Simulation summary

PdCu3 (P63/mmc, no. 194) / DFT-LDA / energy of formation -0.09 eV per atom
Ba2GaAl7 (P-4m2) / SevenNet-0 (machine-learned potential) / elastic constant C44 14.36 GPa / Poisson's ratio (Hill average) 0.364 / longitudinal speed of sound in a polycrystal 4.051 km/s / transverse speed of sound in a polycrystal 1.870 km/s / elastic Debye temperature 217.8 K
CaCuAl (P-62m, no. 189) / r2SCAN meta-GGA / resistivity from phonons at 300 K (in the basal plane) 15.47 μΩ cm / resistivity from phonons at 300 K (along c) 16.91 μΩ cm / electron-phonon coupling constant λ 0.340 / electrons' mean free path at 300 K 9.568 nm
SrCaAl2Si2O8F2 (C2) / DFT (PBEsol) / mean electron mass 0.45 electron masses
LiTaIrAl (F-43m, no. 216), 4 GPa / DFT (PBEsol) / volume 13.9 Å³ per atom
CoPdAu2In (P3m1, no. 156) / DFT (PBEsol) (remark: not the ground state; without LO-TO splitting) / top optical phonon 219 cm⁻¹
Nb3C2 (P4/mbm, no. 127) / DFT (PBEsol) / density of states within about 0.2 eV of the Fermi level 0.438 states/eV per atom / shear modulus (Hill average) 154.1 GPa / Young's modulus (Hill average) 390.2 GPa / elastic constant C11 487.8 GPa / elastic constant C12 185.0 GPa / elastic constant C13 174.0 GPa
As2Se3 (C2/m, no. 12), -1% [010] uniaxial strain / HSE06+D3(BJ) / volume 22.2 Å³ per atom [experiment: unstrained As2Se3 (C2/m): volume = 23.13 Å³/atom (diffraction)]
Ag2In2Se3Te (C2, no. 5) / HSE06 hybrid DFT / mean distance from Ag to its 4 nearest neighbours 2.712 Å
AgCuMgSnTe4 (I-4, no. 82), +1% [001] uniaxial strain / evGW0@r2SCAN / calculated band gap 0.64 eV
InGa2AlN2As2 (Pm, no. 6), 4 GPa / HISS / volume 16.4 Å³ per atom
KAgCdSe2 (P2/c) / r2SCAN meta-GGA / energy of formation -0.79 eV per atom
KNaZn2As2 (P-3m1, no. 164) / SOGGA / bulk modulus 38 GPa
ScZr3 (P4/mmm, no. 123) / PET-OMat-S (machine-learned potential) / volume 23.4 Å³ per atom
SrSe2 (I4/mmm) / SCAN+rVV10 / calculated band gap 0.00 eV
CoTeI (Pmmn, no. 59), +2.4% [100] uniaxial strain / r2SCAN+rVV10 / lattice constant a 3.862 Å / lattice constant b 5.038 Å / lattice constant c 8.170 Å / density 6.548 g/cm³ / mean distance to the nearest neighbour 2.569 Å / shortest distance from I to its first shell of neighbours 2.608 Å